r2SCAN meta-GGA run on In4GaAsSb4 in Imm2, -1.6% biaxial strain in the (001) plane finished: unit-cell parameter a = 4.452 Å, lattice parameter b = 4.453 Å, c = 32.35 Å, crystal density = 5.651 g/cc, average nearest-neighbor distance ⟨d_NN⟩ = 2.726 Å, min. As–1NN distance = 2.675 Å
DFT (PBEsol) run on Sm4SbSe3 in I4/mmm, no. 139, -1% equibiaxial strain in (001) finished: unit-cell parameter a = 6.006 Å, c = 12.11 Å, crystal density = 7.300 g/cc, average nearest-neighbor distance ⟨d_NN⟩ = 2.984 Å, min. Se–1NN distance = 2.952 Å, largest Se–ligand distance in the first coordination shell = 3.028 Å
r2SCAN meta-GGA run on strontium pyroniobate in Cmc21, no. 36, uniaxial [001] strain of -1.6% finished: unit-cell parameter a = 3.986 Å, lattice parameter b = 27.00 Å, c = 5.644 Å, crystal density = 5.172 g/cc, average nearest-neighbor distance ⟨d_NN⟩ = 2.014 Å, min. O–1NN distance = 1.822 Å [lab value: Sr2Nb2O7 (Cmc21): a = 3.933, b = 26.726, c = 5.683 Å (diffraction, on the paper's own axes); unstrained Sr2Nb2O7 (Cmc21): density 5.206 g/cm³ (from XRD lattice parameters)]
r2SCAN meta-GGA run on ZnMoN2 in P63/mmc, no. 194 finished: unit-cell parameter a = 2.905 Å, c = 10.69 Å, crystal density = 8.046 g/cc, average nearest-neighbor distance ⟨d_NN⟩ = 2.130 Å
HSE06+D3 run on C2H8MgN2O4Te2 in P21/c, no. 14, at 8 GPa finished: unit-cell parameter a = 7.458 Å, lattice parameter b = 9.350 Å, c = 6.013 Å, crystal density = 3.298 g/cc, average nearest-neighbor distance ⟨d_NN⟩ = 1.176 Å, Te-site bond distance averaged over the first neighbor shell = 1.982 Å
r2SCAN meta-GGA run on alpha-tungsten diphosphide finished: unit-cell parameter a = 8.480 Å, lattice parameter b = 3.192 Å, c = 7.475 Å, crystal density = 9.251 g/cc, average nearest-neighbor distance ⟨d_NN⟩ = 2.384 Å, lattice angle β of the conventional cell = 119.3 deg [lab value: a = 8.49, b = 3.162, c = 7.456 Å (alpha, monoclinic OsGe2-type, single crystal, single-crystal X-ray diffraction, on the paper's own axes), density 9.3 g/cm³ (α)]
r2SCAN+rVV10 run on FePb2C6N6 in P-3, no. 147 finished: unit-cell parameter a = 7.121 Å, c = 5.270 Å, crystal density = 4.495 g/cc, average nearest-neighbor distance ⟨d_NN⟩ = 1.386 Å [lab value: a = 7.135, c = 5.453 Å (Rietveld refinement of X-ray and neutron powder diffraction)]
r2SCAN+D3(BJ) run on SeTe in C2/m, no. 12, -1% equibiaxial strain in (001) finished: unit-cell parameter a = 5.903 Å, lattice parameter b = 8.752 Å, c = 4.906 Å, crystal density = 5.689 g/cc, average nearest-neighbor distance ⟨d_NN⟩ = 2.586 Å, min. Te–1NN distance = 2.845 Å
HSE06 hybrid DFT run on Ba2MnP2O8 in C2/m, no. 12, +1.6% equibiaxial strain in (001) finished: unit-cell parameter a = 12.40 Å, lattice parameter b = 5.377 Å, c = 6.836 Å, crystal density = 3.928 g/cc, average nearest-neighbor distance ⟨d_NN⟩ = 1.763 Å, min. O–1NN distance = 1.524 Å
r2SCAN+rVV10 run on zinc sulphide in Cmcm, no. 63 finished: unit-cell parameter a = 3.461 Å, lattice parameter b = 12.19 Å, c = 3.480 Å, crystal density = 4.406 g/cc, average nearest-neighbor distance ⟨d_NN⟩ = 2.418 Å [lab value: ZnS (wurtzite, P63mc): density 4.0859 g/cm³ (298 K, X-ray diffraction)]
r2SCAN meta-GGA run on PtNi2Ga in I-4m2 finished: unit-cell parameter a = 3.758 Å, c = 7.073 Å, crystal density = 12.71 g/cc, average nearest-neighbor distance ⟨d_NN⟩ = 2.580 Å
r2SCAN meta-GGA run on bismuth tetroxide in I41/amd, no. 141 finished: unit-cell parameter a = 4.250 Å, c = 11.68 Å, crystal density = 7.590 g/cc, average nearest-neighbor distance ⟨d_NN⟩ = 2.219 Å
r2SCAN meta-GGA run on rhombohedral Lu6MoO12, uniaxial [0001] strain of -2% finished: unit-cell parameter a = 9.666 Å, c = 8.954 Å, crystal density = 9.199 g/cc, average nearest-neighbor distance ⟨d_NN⟩ = 2.068 Å, min. Mo–1NN distance = 1.931 Å, largest Mo–ligand distance in the first coordination shell = 1.931 Å [lab value: unstrained Lu6MoO12 (R-3): a = 9.594, c = 9.127 Å (powder X-ray diffraction)]
r2SCAN+rVV10 run on NbMoTe4 in P-3m1 finished: unit-cell parameter a = 3.617 Å, c = 28.13 Å, crystal density = 7.286 g/cc, average nearest-neighbor distance ⟨d_NN⟩ = 2.763 Å, min. Te–1NN distance = 2.737 Å, largest Te–ligand distance in the first coordination shell = 2.790 Å
HSE06+D3 run on La2SnBr2 in R-3m finished: unit-cell parameter a = 4.547 Å, c = 30.38 Å, crystal density = 5.095 g/cc, average nearest-neighbor distance ⟨d_NN⟩ = 3.128 Å, min. La–1NN distance = 3.111 Å, largest La–ligand distance in the first coordination shell = 3.196 Å
DFT (PBEsol) run on BaLuO6I in P312, no. 149 finished: unit-cell parameter a = 5.547 Å, c = 5.516 Å, crystal density = 6.047 g/cc, average nearest-neighbor distance ⟨d_NN⟩ = 2.022 Å